Computed values

1. CuReO4 (I-4): r2SCAN meta-GGA density 3.80 g/cm³, cohesive energy 5.20 eV/atom; vs measured: CuReO4 (phase not stated): density 5.7 g/cm³
2. BeSO₄ (Cc): HSE06 hybrid DFT computed least direct gap 8.95 eV
3. RbPt₂Se₃ (R3̄m): DFT (PBE) energy of formation -0.60 eV/atom
4. Al(N₃)₃ (R3̄): r2SCAN meta-GGA net moment 0.00 μB/atom
5. Ag₂TeS (Pca2₁): DFT (PBE) net moment 0.00 μB/atom
6. RbFeOF₂ (Cm): r²SCAN+U computed band gap 2.80 eV
7. GaSbCl₆ (Cc): HSE06 hybrid DFT computed least direct gap 4.37 eV
8. KLiCa₂F₆ (Pmc2₁): r2SCAN meta-GGA net moment 0.00 μB/atom
9. hexagonal FeInO3 (P63/mmc): r²SCAN+rVV10 computed band gap 1.31 eV
10. MnTh₂N₄ (I4/mmm): r2SCAN meta-GGA net moment 0.00 μB/atom
11. Sn₂P₂SeS₅ (Pc): r2SCAN meta-GGA volume 25.2 Å³/atom
12. Li₃Mn₃CN₂ (P4/nmm): r2SCAN meta-GGA energy of formation -0.33 eV/atom
13. MnInCl₃ (Pm3̄m): r²SCAN+U+rVV10 largest atomic moment 4.42 μB, magnetisation 0.00 T, lead of parallel spins over the best other order -49 meV per magnetic atom
14. Mn₂VSi (Fm3̄m): r2SCAN meta-GGA energy of formation -0.40 eV/atom
15. KIr2Ge2 (I4/mmm): r2SCAN meta-GGA bulk modulus 56 GPa
16. Eu₂CuAl₄Ge₂ (I4/mmm): r²SCAN+U, with Eu²⁺ and U = 5 eV band gap with the 4f electrons by r2SCAN+U 0.00 eV
17. MnO(SeO₄) (C2/c): r²SCAN+U energy of formation -1.06 eV/atom
18. wurtzite MgS (P6₃mc): HSE06 hybrid DFT volume 22.7 Å³/atom; vs measured: MgS (Fm-3m): volume 17.61 Å³/atom (diffraction)
19. Na2IrO4 (P21/c): r²SCAN+rVV10 volume 11.9 Å³/atom
20. LiHfZrN₃ (R3̄m): r2SCAN meta-GGA net moment 0.00 μB/atom
21. Cr₃F₈ (P2): r2SCAN meta-GGA energy of formation -2.97 eV/atom
22. WRu3Ga2 (P-3m1): r2SCAN meta-GGA density 12.41 g/cm³, energy above competing phases -8 meV/atom, cohesive energy 5.73 eV/atom, states at Fermi level 0.026 per eV per atom
23. SrMg (Pm3̄m): r2SCAN meta-GGA computed band gap 0.00 eV
24. Ra₄SrUO₈ (P1̄): r2SCAN meta-GGA density 7.97 g/cm³, energy above competing phases 15 meV/atom, cohesive energy 5.61 eV/atom